First-principles data

* caustic soda (Amm2, no. 38): r2SCAN+D3 mean atomic volume 9.2 Å³/atom; vs expt.: NaOH (P21/m): volume 10.98 Å³/atom (diffraction)
* RbNbN2 (P41212): DFT (PBE) net magnetization 0.00 Bohr magnetons per atom
* LiHoF4 (P2/m): r2SCAN+rVV10 density 5.87 g cm⁻³; vs expt.: LiHoF4 (scheelite, I41/a): density 5.7 g/cm³ (from lattice constants)
* Cd$_{2}$CsSe$_{3}$ (P2$_{1}$, no. 4): r2SCAN+rVV10 (remark: the crystal is unstable) energy liberated on incorporation of O$_{2}$ 3.40 eV per molecule